DFT results

TaW3 [Immm] by r2SCAN meta-GGA -> mean linear thermal expansion at 300 K in the full quasi-harmonic approximation by r2SCAN 4.7 10⁻⁶/K, share of the positive part of the expansion at 300 K that modes with a negative Grüneisen parameter cancel, by r2SCAN 0.00 %
V3B2 [P4/mbm] by r2SCAN meta-GGA -> mean linear thermal expansion at 300 K in the full quasi-harmonic approximation by r2SCAN 5.4 10⁻⁶/K, share of the positive part of the expansion at 300 K that modes with a negative Grüneisen parameter cancel, by r2SCAN 0.00 %
Ca4LaTe5 [I4/mmm, tetragonal] by r2SCAN+rVV10 -> mean linear thermal expansion at 300 K in the full quasi-harmonic approximation by r2SCAN 14.2 10⁻⁶/K, share of the positive part of the expansion at 300 K that modes with a negative Grüneisen parameter cancel, by r2SCAN 1 %
pyroxene-type BiGaO3 by r2SCAN meta-GGA -> mean linear thermal expansion at 300 K in the full quasi-harmonic approximation by r2SCAN 5.6 10⁻⁶/K, share of the positive part of the expansion at 300 K that modes with a negative Grüneisen parameter cancel, by r2SCAN 3 %
indium titanate [Pnma, orthorhombic] by r2SCAN meta-GGA -> mean linear thermal expansion at 300 K in the full quasi-harmonic approximation by r2SCAN 6.4 10⁻⁶/K, share of the positive part of the expansion at 300 K that modes with a negative Grüneisen parameter cancel, by r2SCAN 4 %
ordered VW0.5Mo0.5 [Fm-3m, cubic] by r2SCAN meta-GGA -> mean linear thermal expansion at 300 K in the full quasi-harmonic approximation by r2SCAN 6.6 10⁻⁶/K, share of the positive part of the expansion at 300 K that modes with a negative Grüneisen parameter cancel, by r2SCAN 0.00 %
ScAl2Ge [I4/mmm, tetragonal] by r2SCAN meta-GGA -> mean linear thermal expansion at 300 K in the full quasi-harmonic approximation by r2SCAN 15.6 10⁻⁶/K, share of the positive part of the expansion at 300 K that modes with a negative Grüneisen parameter cancel, by r2SCAN 0.00 %
TiZn3Ga3 [R-3m, rhombohedral] by r2SCAN meta-GGA -> mean linear thermal expansion at 300 K in the full quasi-harmonic approximation by r2SCAN 16.0 10⁻⁶/K, share of the positive part of the expansion at 300 K that modes with a negative Grüneisen parameter cancel, by r2SCAN 0.00 %
pyrochlore La2Hf2O7 [Fd-3m] by r2SCAN meta-GGA -> mean linear thermal expansion at 300 K in the full quasi-harmonic approximation by r2SCAN 9.6 10⁻⁶/K, share of the positive part of the expansion at 300 K that modes with a negative Grüneisen parameter cancel, by r2SCAN 0.00 %; vs experimental value: linear thermal expansion coefficient = 8.76 10⁻⁶/K
Sc5Ge3 [P63/mcm, hexagonal] by r2SCAN meta-GGA -> mean linear thermal expansion at 300 K in the full quasi-harmonic approximation by r2SCAN 11.1 10⁻⁶/K, share of the positive part of the expansion at 300 K that modes with a negative Grüneisen parameter cancel, by r2SCAN 0.00 %, lowest thermal expansion in any direction at 300 K by r2SCAN 9.0 10⁻⁶/K, highest thermal expansion in any direction at 300 K by r2SCAN 13.8 10⁻⁶/K
tetragonal zirconia by r2SCAN meta-GGA -> mean linear thermal expansion at 300 K in the full quasi-harmonic approximation by r2SCAN 11.5 10⁻⁶/K, share of the positive part of the expansion at 300 K that modes with a negative Grüneisen parameter cancel, by r2SCAN 0.00 %; vs experimental value: linear thermal expansion coefficient = 10 10⁻⁶/K (tetragonal (Y-TZP), ceramic, yttria-stabilised)
YNi4Ge2 [P42/mnm, tetragonal] by r2SCAN meta-GGA -> mean linear thermal expansion at 300 K in the full quasi-harmonic approximation by r2SCAN 12.5 10⁻⁶/K, share of the positive part of the expansion at 300 K that modes with a negative Grüneisen parameter cancel, by r2SCAN 0.00 %
SrRuO4 [I41/a, tetragonal] by r2SCAN meta-GGA -> mean linear thermal expansion at 300 K in the full quasi-harmonic approximation by r2SCAN 9.3 10⁻⁶/K, share of the positive part of the expansion at 300 K that modes with a negative Grüneisen parameter cancel, by r2SCAN 10 %
antiperovskite La3InO [Pm-3m, cubic] by r2SCAN+rVV10 -> mean linear thermal expansion at 300 K in the full quasi-harmonic approximation by r2SCAN 10.4 10⁻⁶/K, share of the positive part of the expansion at 300 K that modes with a negative Grüneisen parameter cancel, by r2SCAN 0.00 %
Cu2SiSe2S [Cmc21, orthorhombic] by r2SCAN+rVV10 -> mean linear thermal expansion at 300 K in the full quasi-harmonic approximation by r2SCAN 10.5 10⁻⁶/K, share of the positive part of the expansion at 300 K that modes with a negative Grüneisen parameter cancel, by r2SCAN 4 %
yttrium tetraboride [P4/mbm, tetragonal] by r2SCAN meta-GGA -> mean linear thermal expansion at 300 K in the full quasi-harmonic approximation by r2SCAN 5.6 10⁻⁶/K, share of the positive part of the expansion at 300 K that modes with a negative Grüneisen parameter cancel, by r2SCAN 0.00 %; vs experimental value: linear thermal expansion coefficient = 7.68 10⁻⁶/K (293 to 1273 K)
praseodymium zirconate pyrochlore by r2SCAN meta-GGA -> mean linear thermal expansion at 300 K in the full quasi-harmonic approximation by r2SCAN 12.3 10⁻⁶/K, share of the positive part of the expansion at 300 K that modes with a negative Grüneisen parameter cancel, by r2SCAN 0.00 %
YHf2N3 [P-3m1, trigonal] by r2SCAN meta-GGA -> mean linear thermal expansion at 300 K in the full quasi-harmonic approximation by r2SCAN 6.9 10⁻⁶/K, share of the positive part of the expansion at 300 K that modes with a negative Grüneisen parameter cancel, by r2SCAN 0.00 %
calcite-type indium borate [R-3c, rhombohedral] by r2SCAN meta-GGA -> mean linear thermal expansion at 300 K in the full quasi-harmonic approximation by r2SCAN 5.0 10⁻⁶/K, share of the positive part of the expansion at 300 K that modes with a negative Grüneisen parameter cancel, by r2SCAN 0.00 %, lowest thermal expansion in any direction at 300 K by r2SCAN 1.2 10⁻⁶/K, highest thermal expansion in any direction at 300 K by r2SCAN 12.3 10⁻⁶/K
scandium aluminate perovskite [Pnma, orthorhombic] by r2SCAN meta-GGA -> mean linear thermal expansion at 300 K in the full quasi-harmonic approximation by r2SCAN 7.4 10⁻⁶/K, share of the positive part of the expansion at 300 K that modes with a negative Grüneisen parameter cancel, by r2SCAN 0.00 %; vs experimental value: linear thermal expansion coefficient = 9 10⁻⁶/K (283 to 1373 K, high-temperature X-ray powder diffraction)
TaBSe [R-3m, rhombohedral] by r2SCAN+rVV10 -> mean linear thermal expansion at 300 K in the full quasi-harmonic approximation by r2SCAN 6.8 10⁻⁶/K, share of the positive part of the expansion at 300 K that modes with a negative Grüneisen parameter cancel, by r2SCAN 0.00 %, lowest thermal expansion in any direction at 300 K by r2SCAN 6.0 10⁻⁶/K, highest thermal expansion in any direction at 300 K by r2SCAN 7.5 10⁻⁶/K
InSnO2 [R-3m, rhombohedral] by r2SCAN+rVV10 -> mean linear thermal expansion at 300 K in the full quasi-harmonic approximation by r2SCAN 9.5 10⁻⁶/K, share of the positive part of the expansion at 300 K that modes with a negative Grüneisen parameter cancel, by r2SCAN 1 %
Sc5Pd2Ga5 [Immm] by r2SCAN meta-GGA -> mean linear thermal expansion at 300 K in the full quasi-harmonic approximation by r2SCAN 14.0 10⁻⁶/K, share of the positive part of the expansion at 300 K that modes with a negative Grüneisen parameter cancel, by r2SCAN 0.00 %
orthorhombic copper germanide by r2SCAN meta-GGA -> mean linear thermal expansion at 300 K in the full quasi-harmonic approximation by r2SCAN 21.7 10⁻⁶/K, share of the positive part of the expansion at 300 K that modes with a negative Grüneisen parameter cancel, by r2SCAN 0.00 %
Ti3SiN [Cmcm, orthorhombic] by r2SCAN meta-GGA -> mean linear thermal expansion at 300 K in the full quasi-harmonic approximation by r2SCAN 7.3 10⁻⁶/K, share of the positive part of the expansion at 300 K that modes with a negative Grüneisen parameter cancel, by r2SCAN 0.00 %
CuAu-ordered GaSb0.5As0.5 [P-4m2, tetragonal] by r2SCAN+rVV10 -> mean linear thermal expansion at 300 K in the full quasi-harmonic approximation by r2SCAN 6.7 10⁻⁶/K, share of the positive part of the expansion at 300 K that modes with a negative Grüneisen parameter cancel, by r2SCAN 11 %